Calculated properties

We ran r²SCAN on Cu2ZrO3 (Pnna) and found that its ΔHf is -1.99 eV per atom. We ran rev-vdW-DF2 on GaAlTeSe2 (Cc) and found that its ΔHf is -0.57 eV per atom. We ran r2SCAN+rVV10 on ZrO2 (P42/nmc) (spin-unpolarized) and found that its atomic volume is 11.2 Å³/atom. When ZrO2 (P42/nmc) is measured, the volume is 11.16 Å³/atom (diffraction). We ran r²SCAN on Sr3Y2P4 (Pmc21) and found that its ΔHf is -1.50 eV per atom. We ran r2SCAN+rVV10 on Ga2SbAs3 (Cm) and found that its ΔHf is -0.22 eV per atom. We ran r2SCAN+rVV10 on MoSeS (P-3m1) and found that its mass density is 5.87 g/cm3, its decomposition energy (negative if stable) is 16 meV atom⁻¹ and its cohesive energy Ec is 4.78 eV per atom. We ran r2SCAN+U on FeSbO4 (P-421m) and found that its transport spin polarization for the optimal current direction is 0.00 %, its largest altermagnetic band splitting is 0.00 eV, its mean altermagnetic band splitting is 0.000 eV and its energy by which the lowest altermagnetic ordering is favored over its best non-AM competitor is -1.0 meV per magnetic atom. We ran r²SCAN on Mg3Co2H12 (P-4m2) and found that its bulk modulus K is 62 GPa. When Mn3Zn2Ge5 (P212121) is calculated with r²SCAN, the mass density is 6.95 g/cm3, the decomposition energy (negative if stable) is 209 meV atom⁻¹, the cohesive energy Ec is 3.09 eV per atom and the electronic DOS g(EF) is 0.39 per eV per atom. We ran r²SCAN on Ti2Si5 (Cmcm) and found that its mass density is 3.51 g/cm3, its decomposition energy (negative if stable) is 186 meV atom⁻¹, its cohesive energy Ec is 4.95 eV per atom and its electronic DOS g(EF) is 0.60 per eV per atom. When Li2GeIrO6 (Pnn2) is calculated with HSE06, the atomic volume is 9.8 Å³/atom. When Fe6Al9Ge (P4mm) is calculated with r²SCAN, the shear modulus is 106 GPa and the Young's modulus of elasticity is 246 GPa. When Ag5Au3Te4 (I41) is calculated with r2SCAN+rVV10, the atomic volume is 23.6 Å³/atom. We ran r²SCAN on Mn2Al5 (P63/mmc) and found that its ΔHf is -0.23 eV per atom. When Y3ScSi3 (Cc) is calculated with r²SCAN, the ΔHf is -0.83 eV per atom. When K4AgCuSiF12 (Immm) is calculated with r2SCAN+U+rVV10, the largest local moment is 0.72 μB and the magnetization is 0.00 T. We ran r²SCAN on the (0001) surface plane of TiC8 (P6/mmm) and found that its specific surface energy is 0.74 J m⁻². We ran r²SCAN on Fe3Co3Rh2 (R-3m) and found that its atomic volume is 12.4 Å³/atom. We ran r²SCAN on Nb2BN (Cmcm) and found that its atomic volume is 11.0 Å³/atom. We ran r²SCAN on ScFe4Si2 (Pnnm) and found that its mass density is 5.84 g/cm3, its decomposition energy (negative if stable) is 20 meV atom⁻¹, its cohesive energy Ec is 4.96 eV per atom and its electronic DOS g(EF) is 0.49 per eV per atom. When CuMgNi2O4 (I4/mcm) is calculated with HSE06, the largest local moment is 1.68 μB, the magnetization is 0.00 T and the energy by which FM order is favored over the best competing order is -83 meV per magnetic atom. When Cr2SnSe5 (Cmc21) is calculated with r2SCAN+U+rVV10, the largest local moment is 3.09 μB, the magnetization is 0.00 T and the energy by which FM order is favored over the best competing order is -6 meV per magnetic atom. We ran r²SCAN on Mn3Pb (Cmcm) and found that its ΔHf is 0.13 eV per atom. We ran r²SCAN on Zn3N2 (P63/mmc) and found that its ΔHf is -0.01 eV per atom. In the lab, Zn3N2 (cubic D5_3 type, Ia-3) shows a formation enthalpy of -22.2 kJ/mol (298 K).